First-principles data

Within r²SCAN+U, ZnFeF4 (Cmmm) is found to have a calculated least direct gap of 2.48 eV.

The (012) surface of Zr4FeN2 (Cmcm) was studied in r²SCAN, where its surface energy equals 1.97 J/m2.

1T-TiS₂ was studied in rev-vdW-DF2, where its net moment equals 0.00 μB/atom.

Within r²SCAN, O1 S1 Th1 (P4/nmm) is found to have a lattice thermal conductivity in its best direction at 300 K by the Boltzmann equation in r2SCAN of 11.79 W/(m K).

Within r²SCAN, Cu2 Sc1 (Imma) is found to have a net moment of 0.00 μB/atom.

Within AMSET (on r²SCAN's bands), Bi1 S3 Sb1 (Pnma) is found to have a mobility of electrons in the photodiode of 47.5 cm²/(V s) and a mobility of holes in the photodiode of 6.6 cm²/(V s).

Co1 P1 Zr1 (Pnma) was studied in r²SCAN, where its volume equals 13.8 Å³/atom.

Ge6 Ir1 Sr2 Zn1 (P4mm) was studied in r²SCAN, where its bulk modulus equals 76 GPa.

Within r²SCAN+rVV10, Bi8 Cs2 Se13 (P2₁/m) is found to have a bulk modulus of 32 GPa.

In2 Mg2 Te5 (C2) was studied in r²SCAN+rVV10, where its net moment equals 0.00 μB/atom.

In1 O8 Rb1 W2 (P3̄m1) was studied in HSE, where its volume equals 19.5 Å³/atom. Experiment gives it a volume of 18.70 Å³/atom (diffraction).

LaPtSn (P-62m) was studied in r²SCAN, where its net moment equals 0.00 μB/atom.

Mn1 Se4 Zn3 (P4̄3m) was studied in derived from Berry phases under strain for piezoelectricity (r²SCAN+rVV10, with HSE06's ε∞), where its sensing figure of a clamped film equals 0.7 GV/m.

Within phonons at Γ and the response to a field (r²SCAN+rVV10), Ga2 Se1 Te2 (Cc) is found to have a static permittivity, as AMSET was given it of 11.9 and a polar phonon's effective energy of 20 meV.

Within r²SCAN+rVV10, Ge4SeS3 (P-1) is found to have a bulk modulus of 30 GPa.

Ni3 Sn4 Th3 (I4̄3d) was studied in r²SCAN, where its shear modulus equals 35 GPa and its Young's modulus equals 93 GPa.